Simulation summary

(010)-oriented orthorhombic ordered W0.75Mo0.25 surface [Cmmm, No. 65], film 6.7 angstroms in thickness by PBE (remark: doubtful: it includes the strain energy of another functional's geometry) => E_surf 3.23 J/m^2
trigonal ordered InTe0.25Se0.25S0.5 [P3m1, No. 156], ε_biaxial = -1.5%, strain plane (0001) in the ordered-cell basis by PBE+D4 => calculated ε(lowest unoccupied) − ε(highest occupied) 0.117 eV
trigonal HfTe2 [P-3m1, No. 164], 2D sheet, N = 2 layers by LDA => cleavage energy E_cl 0.31 J/m^2
rhombohedral ordered Sn0.5Ge0.25Si0.25 [R3m, No. 160] by HSE06 => calculated band-gap energy 0.22 eV
ceria (CeO2) by HSEsol => calculated band-gap energy 3.43 eV [observed: band gap = 3.2 eV (fluorite, single crystal, UV-visible absorption)]
Mg3ZnO4 [Pmm2], N substituting for O (site 4 of 4), 1 in 16 by SCAN => calculated largest spacing between adjacent energy levels near the Fermi level 1.947 eV, calculated ε(lowest unoccupied) − ε(highest occupied) 0.055 eV
orthorhombic Si [Cmcm, No. 63] by r2SCAN => highest Gamma-point phonon wavenumber of the calculated cell 513.9 1/cm
(010)-oriented monoclinic GeSi2N4 surface [P21/m, No. 11], film 7.4 angstroms in thickness by r2SCAN (remark: doubtful: it includes the strain energy of another functional's geometry) => E_surf 2.73 J/m^2
monoclinic ordered Ga0.5Al0.5BN2 [Cm, No. 8], Mg_Ga center, 1 in every 4 substituted by PET-OMat-S (machine-learned potential) => substitution energy E_sub 0.99 eV
tetragonal LaBiO2I2 [P4mm, No. 99], 2D sheet, 1-layer by SevenNet-0+D3(BJ) (machine-learned potential) => cleavage energy E_cl 0.32 J/m^2
In2SeS [P-6m2], Zn substituting for In (next to 1 In and 3 Se), 1 in 16 by PBE+D3(BJ) => lattice parameter along the a axis 3.952 Å, cell length c 16.18 Å, mean dopant–neighbour distance over the 4 closest atoms 2.502 Å, ΔV/V (per-atom volumes) -1.579 %
(110)-oriented tetragonal CuTlSe2 surface [I-42d, No. 122], film 6.2 angstroms in thickness by HSE06 => calculated band-gap energy 0.84 eV
tetragonal HgTeWO6 [P-421m, No. 113] by PBE => volume 15.2 Å³ per atom
tetragonal Pb2SnTiO6 [P4mm, No. 99], neutral Li_i center, 30-atom supercell, elemental reference states by PBE (remark: doubtful: it includes the strain energy of another functional's geometry) => E_f 0.35 eV
karrooite (MgTi2O5) [Cmcm], (001) surface, 5.0 Å film by PBEsol => average nearest-neighbor distance 1.812 Å, vertical distance between the film's topmost and bottommost nuclei 4.067 Å, closest atom–atom distance 1.680 Å
(100)-oriented monoclinic Sc2O3 surface [C2/m, No. 12], film 22.6 angstroms in thickness by PBE => valence band maximum below the vacuum level 6.30 eV